First-principles data

| Crystal | Symmetry | System | Theory | Remark | ω_max(Γ) [1/cm] | observed |
|---|---|---|---|---|---|---|
| Sr2SnO4 (distrontium stannate) | #64 | under biaxial strain of -1% in the (100) plane | DFT (PBEsol) | without LO-TO splitting | 742 | - |
| In2Ga3BP6 | #25 | - | DFT (PBEsol) | without LO-TO splitting | 602 | - |
| Ba2CuZn | R3m | at 4.5 GPa | SevenNet-l3i5 (machine-learned potential) | doubtful: it relaxed to a cell whose proportions differ from the given one's by over 8%; without LO-TO splitting | 202 | - |
| SrPtSb-type BaPtAs | - | - | r2SCAN meta-GGA | without LO-TO splitting | 191 | - |
| Ca2TiPbO6 | #225 | - | MACE-MPA-0 (machine-learned potential) | without LO-TO splitting | 780 | - |
| C16 Zr2Ni | I4/mcm | +1.5% uniaxial strain along [110] | PET-OMat-S (machine-learned potential) | without LO-TO splitting | 206 | - |
| In4GaP3Sb2 | R3m | at 4 GPa | r2SCAN meta-GGA | without LO-TO splitting | 346 | - |
| SnGe3 | #122 | - | GFN1-xTB (tight binding) | without LO-TO splitting | 241 | - |
| Cs2RbTlCl4 | #139 | +2% strain along [001], no Poisson relaxation | PET-OMAD-S (machine-learned potential) | without LO-TO splitting | 129 | - |
| K3LuBrCl5 | #1 | - | PET-MAD-S 1.6 (machine-learned potential) | without LO-TO splitting | 256 | - |
| CrAl2 | P6/mmm | - | DFT (PBEsol) | without LO-TO splitting | 447 | - |
| AgBO2 (silver metaborate) | #15 | - | DFT-LDA | without LO-TO splitting | 1274 | - |
| B2NP | #115 | at 6 gigapascals | PET-OMAD-S (machine-learned potential) | without LO-TO splitting | 921 | - |
| TiMo2SiC4 | P3m1 | - | HSE06 hybrid DFT | without LO-TO splitting | 791 | - |
| rock-salt indium mononitride | #225 | -1% axial strain in the [111] direction | GFN1-xTB (tight binding) | without LO-TO splitting | 259 | InN (F-43m): highest zone-centre phonon 457 cm⁻¹ (film, Raman scattering) |
| HgCdSe2 | #160 | in the unit cell of HgZnSe2 | r2SCAN meta-GGA | without LO-TO splitting | 223 | - |